r²SCAN gives Al4PtCoRh2 (P4/mmm, tetragonal) a cell volume per atom of 13.1 Å³ per atom.
non-SCC DFTB (tight binding) gives willemite-II silicon nitride (-3% uniaxial strain along [001]) a cell volume per atom of 9.4 Å³ per atom. Experiment gives unstrained Si3N4 (P63/m) a volume of 10.40 Å³/atom (295 K, diffraction).
PBEsol predicts that CoFe (Pm-3m, cubic) has a mean density of states in a window of roughly ±0.2 eV centred on E_F of 0.740 states/eV per atom, a spin polarisation in the vicinity of the Fermi level of -65.66 % and a maximum local spin moment of 2.683 μB. Experiment gives it an ordered moment of 2.9 μB (for Fe).
r2SCAN+rVV10 gives Mo2ReS6 (P3m1) a magnetic moment per atom of 0.11 μB/atom.
r²SCAN gives ZnCd5S5Se (P2, monoclinic) a lattice parameter along the a axis of 5.841 Å, a cell length b of 5.840 Å, a lattice parameter c of 9.226 Å, a calculated density of 4.820 g/cm^3, a mean nearest-neighbour distance of 2.473 Å and a β (conventional cell) of 108.4 deg.
r²SCAN gives Zn3CdO4 (R3m, rhombohedral) (-1.5% biaxial strain in the (0001) plane) a calculated minimum direct band gap of 0.466 eV. In the lab, Zn3CdO4 (alloy, P63mc) shows a band gap of 2.46 eV (film, near-band-edge luminescence).
PBE gives tetragonal lanthanum oxychloride (+3% biaxial strain in the (001) plane) a lattice parameter along the a axis of 4.253 Å, a lattice parameter c of 6.744 Å, a calculated density of 5.182 g/cm^3, a mean nearest-neighbour distance of 2.643 Å, a minimum first-shell coordination distance d_min of O of 2.419 Å and a longest center-to-vertex distance in the O coordination polyhedron of 2.419 Å. Experiment gives unstrained LaOCl (P4/nmm) a density of 5.41 g/cm³. Experiment gives unstrained LaOCl (PbFCl type, P4/nmm) a = 4.109, c = 6.865 Å.
SevenNet-l3i5 (machine-learned potential) predicts that AlCsSiO4 (Pnc2, orthorhombic) has a formation enthalpy of -2.71 eV atom⁻¹.